First-principles data

Formula  Space group  System  Theory  Result  observed
zirconium nickel silicide (ZrNi₃Si₂)  #191  -  LDA (VWN)  magnetic moment 0.0 μ_B/atom  -
Mg2V2O7  C2/m  -  r²SCAN  volume 12 Å^3/atom  Mg2V2O7 (P-1): volume = 12.13 Å³/atom (diffraction)
barium bismuth oxide (Ba₃Bi₂O₈)  #166  -  MACE-MPA-0 (machine-learned potential)  volume 20 Å^3/atom  -
Ba-Mg-Cu compound BaMgCu₂  #166  -  GGA-PBEsol  formation energy from the elements 0.0 eV per atom  -
Sc-La-Y compound ScLa₂Y  #123  -  OFR2  N(E) within ~0.2 eV of EF 1.348 states/eV per atom; Fermi-surface average of vF 3.097 10⁵ m/s  -
Ag2 O4 Si1 Zn1  #7  +0.5% strain applied along the [001] axis  HSE06  lattice parameter a 5.470 Å; b-axis length 5.527 Å; unit-cell parameter c 8.857 Å; theoretical density 5.867 g/cm3; nearest-neighbor distance averaged over all atoms 1.856 Å; d_min(O–first shell) 1.633 Å  Ag2 O4 Si1 Zn1 (Pc): a = 5.42 Å (powder X-ray diffraction, on the paper's own axes)
VMoPt4  Pmmm  -  GGA-PBEsol  N(E) within ~0.2 eV of EF 0.650 states/eV per atom; shear modulus (VRH average) 144.3 GPa; Young's modulus (Voigt–Reuss–Hill average) 371.6 GPa; Poisson's ratio νH in the Hill approximation 0.288; longitudinal acoustic velocity (polycrystalline average) 5.237 km s⁻¹; isotropic aggregate VS 2.859 km s⁻¹  -
C3 Si2 Ta1  #119  -  SevenNet-l3i5 (machine-learned potential)  softest optical mode frequency at q = 0 (negative if unstable) 119.0 cm-1  -